* CdTa2O6 in Aea2: r2SCAN meta-GGA atomic volume 12.4 Å³/atom
* LaMn2P2 in I4/mmm: r2SCAN meta-GGA atomic volume 18.5 Å³/atom
* MnCl3 in C2/m: r2SCAN+rVV10 atomic volume 23.0 Å³/atom
* MoP4 in C2/c: r2SCAN+rVV10 atomic volume 16.2 Å³/atom
* IO3 in C2/m: r2SCAN+D3 atomic volume 14.0 Å³/atom
* Mn5Ge3N8 in P-4: r2SCAN meta-GGA atomic volume 11.6 Å³/atom
* Ti2V3Ga in P63/mmc: r2SCAN meta-GGA atomic volume 14.8 Å³/atom
* MgHfN2 in I41/amd: r2SCAN meta-GGA atomic volume 11.2 Å³/atom
* Lu2CuRuO6 in P21/m: r2SCAN meta-GGA atomic volume 11.0 Å³/atom
* LiMnP in P4/nmm: HSE06+D3 atomic volume 16.0 Å³/atom
* BaCrPa2N5 in Immm: r2SCAN meta-GGA atomic volume 14.3 Å³/atom
* Li2Zn3Al3 in F-43m: r2SCAN meta-GGA atomic volume 17.6 Å³/atom
* LuBN2 in I-42d: r2SCAN+rVV10 atomic volume 9.2 Å³/atom
* CsVF3 in P63/mmc: HSE06 hybrid DFT atomic volume 19.1 Å³/atom
* Lu2MgCu2Zn in Cmcm: r2SCAN meta-GGA atomic volume 18.2 Å³/atom
* BaFe2O4·H2O in Cm: r2SCAN+rVV10 atomic volume 12.1 Å³/atom
* CsKSr2Cl6 in Pmmn: r2SCAN+rVV10 atomic volume 31.6 Å³/atom
* Na2SiO3 in C2/m: r2SCAN meta-GGA atomic volume 9.5 Å³/atom; vs measured: Na2SiO3 (Cmc21): volume 12.58 Å³/atom (diffraction)
* VW2S4Cl2 in P-3m1: r2SCAN+rVV10 atomic volume 18.7 Å³/atom
* Ag17Te2 in P-1, no spin: r2SCAN+rVV10 atomic volume 19.2 Å³/atom
* K2P4S11 in P1: r2SCAN+rVV10 atomic volume 24.0 Å³/atom
* CsAuS in Cmcm: r2SCAN+rVV10 atomic volume 32.3 Å³/atom
* CrB-type YSi: r2SCAN meta-GGA atomic volume 21.7 Å³/atom
* Bi3InSn2Se8 in C2/m: r2SCAN+rVV10 atomic volume 28.3 Å³/atom